With DFT (r2SCAN), we obtain for NaMnH3 (R-3m) a largest atomic moment of 3.37 μB, a magnetisation of 0.00 T, a size of the spin polarisation at Fermi level of 0.0 % and a lead of parallel spins over the best other order of -20 meV per magnetic atom. With r2SCAN+U, we obtain for Rb2CoO3 (C2/m) a largest atomic moment of 2.84 μB, a magnetisation of 0.00 T and a lead of parallel spins over the best other order of -86 meV per magnetic atom. Calculations on AlCrO4H2 (P-3m1) with r2SCAN+rVV10 yield a largest atomic moment of 2.36 μB, a magnetisation of 0.00 T and a lead of parallel spins over the best other order of -57 meV per magnetic atom. Calculations on spinel Cu2GeO4 (I4_1/amd) with DFT (r2SCAN) yield a largest atomic moment of 0.67 μB and a magnetisation of 0.00 T. In the lab, Cu2GeO4 (I41/amd) shows an ordered moment of 0.89 μB (for Cu, 2 K, neutron powder diffraction). Calculations on Cs2CrSnCl6 (I4/mmm) with r2SCAN+rVV10 (remark: the magnetic order is undecided) yield a largest atomic moment of 3.44 μB, a magnetisation of 0.16 T, a size of the spin polarisation at Fermi level of 100 % and a lead of parallel spins over the best other order of 2 meV per magnetic atom. Calculations on MgFeAs (P-62m) with DFT (r2SCAN) yield a largest atomic moment of 2.70 μB, a magnetisation of 0.00 T, a size of the spin polarisation at Fermi level of 0.0 % and a lead of parallel spins over the best other order of -29.8 meV per magnetic atom. With DFT-PBE, we obtain for Rb2CrCl4 (Cmce) a largest atomic moment of 3.40 μB, a magnetisation of 0.22 T and a lead of parallel spins over the best other order of 0.0 meV per magnetic atom. When Rb2CrCl4 (K2NiF4 type, I4/mmm) is measured, the ordered moment is 3.8 μB (for Cr, 4.3 K, neutron scattering). When Rb2CrCl4 (phase not stated) is measured, the saturation magnetisation is 0.227 T. Calculations on ZnNi2TeO6 (R3) with DFT (r2SCAN) yield a largest atomic moment of 1.62 μB, a magnetisation of 0.00 T and a lead of parallel spins over the best other order of -31 meV per magnetic atom. Calculations on LiVF3 (R3c) with r2SCAN+U yield a largest atomic moment of 2.28 μB, a magnetisation of 0.64 T and a lead of parallel spins over the best other order of 1 meV per magnetic atom. With DFT-PBE, we obtain for Ba2La3Ti3O12 (P4/mmm) a largest atomic moment of 0.36 μB, a magnetisation of 0.04 T, a size of the spin polarisation at Fermi level of 23 % and a lead of parallel spins over the best other order of 0.0 meV per magnetic atom. With DFT (r2SCAN), we obtain for Tl2Co3O8 (R-3m) (remark: the magnetic order is undecided) a largest atomic moment of 0.23 μB, a magnetisation of 0.08 T, a size of the spin polarisation at Fermi level of 100 % and a lead of parallel spins over the best other order of 1 meV per magnetic atom. With r2SCAN+U, we obtain for MgNi2F9 (P1) (remark: the magnetic order is undecided) a largest atomic moment of 0.89 μB, a magnetisation of 0.09 T and a lead of parallel spins over the best other order of 0.0 meV per magnetic atom. With BEEF-vdW, we obtain for γ′-Ni3Al (Pm-3m) a largest atomic moment of 0.29 μB, a magnetisation of 0.19 T, a size of the spin polarisation at Fermi level of 67 % and a lead of parallel spins over the best other order of 10 meV per magnetic atom. Experimentally, it has an ordered moment of 0.075 μB (cubic Cu3Au type (L1_2), for Ni, magnetisation) and a net moment of 0.0563 μB/atom (at a low temperature). Calculations on perovskite MnVO3 (Pnma) with DFT (r2SCAN) (remark: the magnetic order is undecided) yield a largest atomic moment of 4.01 μB, a magnetisation of 1.43 T, a size of the spin polarisation at Fermi level of 100 % and a lead of parallel spins over the best other order of 3 meV per magnetic atom. With r2SCAN+rVV10, we obtain for EuHO (P4/nmm) a largest atomic moment of 6.00 μB, a magnetisation of 1.64 T, a size of the spin polarisation at Fermi level of 99 % and a lead of parallel spins over the best other order of 15 meV per magnetic atom. With DFT-PBE, we obtain for Rh2VSb (I4/mmm) a largest atomic moment of 1.62 μB, a magnetisation of 0.00 T, a size of the spin polarisation at Fermi level of 0.0 % and a lead of parallel spins over the best other order of -42.4 meV per magnetic atom.